Simulation summary

Within r2SCAN meta-GGA, tetragonal Nb$_{2}$Ir$_{2}$BeGa$_{2}$ (space group P-4m2, No. 115) is found to have a crystal density of 10.87 g/cm3 and a cohesion energy of 5.76 eV atom⁻¹.
tetragonal ZrNb$_{2}$B$_{2}$ (space group P4/mbm, No. 127) was studied in r2SCAN meta-GGA, where its shear elastic modulus equals 136 GPa and its Young's modulus of elasticity equals 333 GPa.
Within HSE06 hybrid DFT, tetragonal CsCoO$_{2}$ (space group I-42d, No. 122) is found to have a calculated minimum direct energy gap of 3.05 eV and a crystal density of 5.17 g/cm3.
tetragonal Sm$_{3}$Bi$_{5}$ (space group I4/mmm, No. 139) was studied in GGA-PBEsol, where its E$_{g}$ (PBEsol, f bands excluded, Hubbard-I valence) equals 0.0 eV.
CuAl2-type chromium diantimonide was studied in GGA-PBE, where its volume equals 20.5 Å³ per atom. As measured, CrSb2 (Pnnm) has a volume of 22.59 Å³/atom (diffraction).
monoclinic Fe$_{3}$O$_{2}$Br$_{5}$ (space group C2, No. 5) was studied in r2SCAN+U+rVV10, where its crystal density equals 3.45 g/cm3 and its signed distance to the hull of all other phases (positive above) equals 173 meV per atom.
tetragonal SrFe$_{2}$As$_{2}$ (strontium iron arsenide) (space group I4/mmm, No. 139) was studied in r2SCAN+rVV10, where its magnetic moment equals 0.00 μB per atom.
Within GGA-PBE, orthorhombic Pr$_{2}$Co$_{3}$Si$_{5}$ (space group Ibam, No. 72) is found to have a bulk elastic modulus of 133 GPa.
BaTcO3 (space group Pm-3m) was studied in r2SCAN meta-GGA, where its crystal density equals 7.17 g/cm3 and its cohesion energy equals 5.78 eV atom⁻¹.
Within r2SCAN meta-GGA, hexagonal NaNbS$_{2}$ (space group P6$_{3}$/mmc, No. 194) is found to have a magnetic moment of 0.00 μB per atom.
Within r2SCAN+rVV10, RbRa2Br5 (space group I4/mcm) is found to have a magnetic moment of 0.00 μB per atom.
triclinic BiB$_{2}$O$_{3}$F$_{3}$ (space group P1, No. 1) was studied in HSE06 hybrid DFT, where its calculated band gap E$_{g}$ equals 5.84 eV.